GGA-PBEsol gives Ga4NAs3 (Cm) (at 10 GPa) a volume per atom of 18 Å³ per atom.
GGA-PBEsol predicts that rhombohedral In2PbFeCl6 (No. 148) (-1.6% uniaxial strain along [11-20]) has a volume per atom of 27 Å³ per atom.
PET-OMAD-S (machine-learned potential) predicts that rhombohedral Pb3MgSe4 (No. 166) (-1.5% uniaxial strain along [1-100]) has a volume per atom of 26 Å³ per atom.
SevenNet-l3i5+D3(BJ) (machine-learned potential) predicts that orthorhombic N (elemental nitrogen) (No. 63) has a volume per atom of 20 Å³ per atom.
MACE-MPA-0 (machine-learned potential) predicts that post-aragonite calcium carbonate has a volume per atom of 11 Å³ per atom. As measured, CaCO3 (R-3c) has a volume of 12.20 Å³/atom (diffraction).
HSE predicts that chalcopyrite silver aluminum diselenide (+1% uniaxial strain along [001]) has a volume per atom of 25 Å³ per atom. In the lab, unstrained AgAlSe2 (I-42d) shows a volume of 23.83 Å³/atom (diffraction).
SevenNet-0 (machine-learned potential) predicts that orthorhombic Cu3InSn3Bi (No. 25) (at 3 GPa) has a volume per atom of 22 Å³ per atom.
MACE-MPA-0+D3(BJ) (machine-learned potential) gives rhombohedral ScCuS2 (No. 166) a volume per atom of 21 Å³ per atom. Measurements on ScCuS2 (P3m1) find a volume of 18.40 Å³/atom (diffraction).
HSE gives Rb3Cs3Cd6AsP5 (P31m) (-2.25% uniaxial strain along [1-100]) a volume per atom of 32 Å³ per atom.
GGA-PBEsol gives trigonal In4Al2P3As3 (No. 156) a volume per atom of 25 Å³ per atom.
r²SCAN gives orthorhombic ordered Ba0.25Ca0.75Se (No. 74) a volume per atom of 29 Å³ per atom.
GFN1-xTB (tight binding) predicts that monoclinic TaWMo2S8 (No. 8) (-3.6% biaxial strain in the (100) plane) has a volume per atom of 16 Å³ per atom.
r²SCAN predicts that Cd2Pb8Se3STe6 (Pm) (remark: doubtful: the cells may differ in a second way, such as a distortion that only some of them made, so their differences needn't come from the stated change) has a volume per atom of 35 Å³ per atom.
GGA-PBEsol predicts that tetragonal V6IrCo (No. 139) has a volume per atom of 13 Å³ per atom.
PET-MAD-S 1.6+D3(BJ) (machine-learned potential) predicts that monoclinic Mg3Al2SiO8 (No. 8) has a volume per atom of 10 Å³ per atom.
r2SCAN+D3(BJ) predicts that TaSn2SSe5 (P3m1) (-2.25% biaxial strain in the (0001) plane) has a volume per atom of 24 Å³ per atom.
HSE06+D3 predicts that monoclinic AuCl3 (auric chloride) (No. 14) (-1% uniaxial strain along [100]) has a volume per atom of 28 Å³ per atom. Experimentally, unstrained AuCl3 (P21/c) has a volume of 26.81 Å³/atom (diffraction).
HSE gives rhombohedral VSnO2 (No. 166) a volume per atom of 14 Å³ per atom.
GGA-PBEsol predicts that tetragonal Ba2Y2Ge2O (No. 139) has a volume per atom of 27 Å³ per atom.
HSE predicts that V2CrTi (P4/mmm) has a volume per atom of 13 Å³ per atom.
r²SCAN predicts that tetragonal YScSe (No. 129) (-1.6% biaxial strain in the (001) plane) has a volume per atom of 21 Å³ per atom.
SCAN+rVV10 predicts that orthorhombic Sc5AsTe4 (No. 71) has a volume per atom of 24 Å³ per atom.
GGA-PBEsol predicts that orthorhombic MnPt7 (No. 65) (-0.75% biaxial strain in the (001) plane) has a volume per atom of 15 Å³ per atom.
SevenNet-0 (machine-learned potential) predicts that VCrRh10 (Imm2) has a volume per atom of 14 Å³ per atom.
MACE-MPA-0 (machine-learned potential) predicts that Mg2LaSmCu4 (P-6m2) (-1% uniaxial strain along [0001]) has a volume per atom of 20 Å³ per atom.
rVV10 predicts that triclinic C26H8Br2F14N2O4 (No. 2) (at 0.5 GPa) has a volume per atom of 11 Å³ per atom. When C26H8Br2F14N2O4 (P-1) at ambient pressure is measured, the volume is 11.57 Å³/atom (100 K, diffraction).
GGA-PBEsol predicts that monoclinic Ba4PtAu (No. 12) has a volume per atom of 45 Å³ per atom.
r2SCAN+D3(BJ) predicts that C4H12F4O2Se2Sn2 (P-1) (at 1 GPa) has a volume per atom of 11 Å³ per atom.
optPBE-vdW gives tetragonal CaNiCl4 (No. 140) a volume per atom of 23 Å³ per atom.
MACE-MPA-0 (machine-learned potential) gives tetragonal TiW2Al5 (No. 123) (+1% uniaxial strain along [110]) a volume per atom of 15 Å³ per atom.
vdW-DF predicts that monoclinic In2Ti2O7 (No. 12) (-1% biaxial strain in the (001) plane) has a volume per atom of 15 Å³ per atom.
r²SCAN predicts that orthorhombic ordered InP0.6Sb0.4 (No. 44) (+1.5% biaxial strain in the (001) plane) has a volume per atom of 30 Å³ per atom.